Calculated properties

TiSi3C4 (P3m1), (11-20) surface, 7.8 Å film by PBE => ionization potential 4.68 eV
YB6 (Pm-3m, cubic), (111) face, 11.7 Å slab by PBE+rVV10L => work function 4.34 eV [experiment: YB6 (Pm-3m): work function = 2.22 eV (Richardson work function, thermionic emission)]
HgMgSeTe (P3m1, trigonal), (11-20) face, 8.9 Å slab by PBEsol => theoretical band gap 1.27 eV
Bi4SSe5, Pb substituting for Bi (site 2 of 4) in a sheet, 1 in 8 by PBE+D3 (remark: doubtful: the moment doesn't fit the electron count, so bands are partly filled on this k-mesh) => theoretical widest gap near the Fermi level 0.771 eV, theoretical gap between filled and empty levels 0.000 eV
ZrHfCN (P4/mmm, tetragonal), neutral zirconium vacancy, periodic cell with 32 atoms by PBEsol => mean outward shift of the defect site's first shell of neighbours 0.070 Å, largest shift of a host atom 0.082 Å
SrSO3 (P21/m) by MACE-MPA-0 (machine-learned potential) => formation energy -2.33 eV/atom [experiment: SrSO3 (phase not stated): formation enthalpy = -1177 kJ/mol (298 K)]
NbTi2Hf2C4N (Imm2, orthorhombic) by LDA (remark: doubtful: it includes the strain energy of another functional's geometry) => energy of mixing from Hf2Ti2NbN5 and Hf2Ti2NbC5 in the Imm2 structure -33.38 meV/atom
beta-MoB2, neutral molybdenum vacancy, supercell of 24 atoms, under molybdenum-rich conditions by SevenNet-l3i5 (machine-learned potential) => formation energy 3.35 eV
Sn2Ni3Cu, (001)-oriented film, t_film ≈ 13 Å, surface ∥ parent {001}_tet, Al replacing the outermost Sn by PBE => work function 4.34 eV
Cd5Se4Te (Cm, monoclinic), neutral selenium vacancy (site 1 of 4), 30-atom supercell, referenced to the pure elements by MACE-MPA-0 (machine-learned potential) => formation energy 2.68 eV
AlGa3N4 (Pm, monoclinic), indium-on-gallium substitution (site 2 of 3), on 1 of 12 sublattice sites by PBE0@PBE => theoretical widest gap near the Fermi level 4.119 eV, theoretical gap between filled and empty levels 4.119 eV [experiment: AlGa3N4 (alloy, P63mc): band gap = 3.95 eV (film, 106 nm, 300 K, spectroscopic ellipsometry)]
Ni3Co2Fe5 (P4/mmm, tetragonal) by PET-OMat-S (machine-learned potential) => elastic constant C44 99.78 GPa, Poisson's ratio (Hill average) 0.323
GaInSe2 (R3m, rhombohedral), 2D sheet, 4-layer by LDA (remark: doubtful) => ionization potential 5.75 eV
LaAgO2 (P63/mmc), (11-20) surface, 5.8 Å film by PBE+D3(BJ) => ionization potential 3.69 eV
SrSnO3 (Imma) by PBEsol => lattice constant a 5.718 Å, lattice constant b 8.055 Å, lattice constant c 5.773 Å
WSeS (C2/m, monoclinic), 2D sheet, 3-layer by r2SCAN+D3(BJ) => ionization potential 5.16 eV
SbPO4 (P21/m, monoclinic), (010) face, 14.6 Å slab by PBE+D3 => electron affinity 3.15 eV
layered hexagonal AlN, (11-20) face, 13.2 Å slab by RPBE => electron affinity 2.35 eV [experiment: AlN (wurtzite, P63mc): electron affinity = 1.9 eV (298 K)]
rhombohedral Bi (R-3m, rhombohedral), (0001) face, 15.5 Å slab by WC (remark: doubtful: it includes the strain energy of another functional's geometry) => surface energy 0.32 J/m2 [experiment: Bi (phase not stated): mean surface energy = 0.5 J/m² (513 K)]
VSc6Te2 (P-62m, hexagonal) by PET-MAD-S 1.6 (machine-learned potential) => shear modulus (Hill average) 33.36 GPa, Young's modulus (Hill average) 84.22 GPa, elastic constant C11 104.1 GPa, elastic constant C12 48.36 GPa, elastic constant C13 42.11 GPa, elastic constant C33 70.70 GPa
hexagonal-diamond Ge (P63/mmc, hexagonal), (0001) face, 13.2 Å layer with hydrogen surface passivation by PBEsol (remark: doubtful: the gap is so narrow that the bands may be crossed or inverted) => theoretical smallest direct gap 0.029 eV
bcc Cr, neutral single vacancy, 32-atom supercell, referenced to the pure elements by ADP (force field) => formation energy 1.83 eV [experiment: Cr (Im-3m): vacancy formation energy = 2 eV (give or take 0.2, from 296 to 2,049 K, by positron annihilation)]
alpha-SnS (Pnma, orthorhombic) by HSE06 => theoretical smallest direct gap 1.605 eV [experiment: smallest direct gap = 1.33 eV (orthorhombic layered, single crystal, 300 K, spectroscopic ellipsometry)]
PtMgO2 (R-3m, rhombohedral), (11-20) face, 7.4 Å slab by PBE => mean distance to the nearest neighbour 1.955 Å, distance between the film's outermost nuclei 5.975 Å, shortest distance between two atoms 1.916 Å